Simulation summary

Ti2NiRu [P4/mmm, No. 123], at 6 GPa by DFT-PBE => atomic volume 13.7 Å3/atom
HfVS4 [Cmmm] by DFT-PBEsol => atomic volume 19.6 Å3/atom
Nb2CrTiN4 [P3m1, No. 156], at 2.5 GPa by PET-OMat-S (machine-learned potential) => atomic volume 10.2 Å3/atom
body-centered cubic vanadium, at 7.5 GPa by DFT-PBE => atomic volume 13.0 Å3/atom; vs experimental value: V (Im-3m) at ambient pressure: volume 13.88 Å³/atom (diffraction)
Zr2NbO6 [I4/mmm, No. 139] by SevenNet-0 (machine-learned potential) => atomic volume 11.1 Å3/atom
Ca2SnGeF8 [P4mm], at 2 GPa by DFT (LDA) => atomic volume 12.6 Å3/atom
LaScSi2O7 [C2, No. 5] by MACE-MPA-0 (machine-learned potential) => atomic volume 13.1 Å3/atom
TaWGeSi3 [P4mm, No. 99] by DFT-PBEsol => atomic volume 14.3 Å3/atom
zinc-blende SnGe by DFT-PBE => atomic volume 30.0 Å3/atom
SnGeTi2O8 [Pmmm, No. 47] by DFT-PBEsol => atomic volume 10.6 Å3/atom
chalcopyrite copper gallium diselenide by PBE+D3(BJ) => atomic volume 21.7 Å3/atom; vs experimental value: volume 21.76 Å³/atom (293 K, diffraction)
B20 ruthenium monosilicide by vdW-DF-cx => atomic volume 13.2 Å3/atom
SiGe [P3m1], -0.5% uniaxial strain along [1-100] by Tersoff (force field) => atomic volume 21.2 Å3/atom
Ni2PtFe9 [P4/mmm, No. 123] by DFT-PBEsol => atomic volume 11.6 Å3/atom
HfAl2SrO6 [R32, No. 155] by DFT-PBEsol => atomic volume 10.2 Å3/atom
GaBNP [P-6m2, No. 187], -1% biaxial strain in the (0001) plane by DFT (LDA) => atomic volume 14.9 Å3/atom